First-principles data

With PBE, we obtain for Fe₂ZrSi₂ in I4/mmm ((001) in-plane biaxial strain of +2.4%) an atomic volume of 14.2 Å^3/atom. Calculations on TlGaO₂ in Fd-3m (under an applied pressure of 5 GPa) with PET-OMAD-S (machine-learned potential) yield an atomic volume of 17.0 Å^3/atom. With WC, we obtain for Ta₃TiSi₈ in C222 (uniaxial [010] strain of -1.2%) an atomic volume of 14.2 Å^3/atom. Calculations on LaYAl₂O₆ in I-42m with WC yield an atomic volume of 10.5 Å^3/atom. With rSCAN, we obtain for BaSrZr₂O₆ in P4/mmm (under an applied pressure of 6 GPa) an atomic volume of 14.0 Å^3/atom. Calculations on Ti₈CN₃ in C222 with PBEsol yield an atomic volume of 12.5 Å^3/atom. In the lab, SiC (R3m) shows a volume of 10.36 Å³/atom (diffraction). Calculations on SiC in Cm with GFN1-xTB (tight binding) yield an atomic volume of 11.6 Å^3/atom. Calculations on Tl₃BiF₆ in Fm-3m (under an applied pressure of 0.5 GPa) with SevenNet-0 (machine-learned potential) yield an atomic volume of 23.3 Å^3/atom.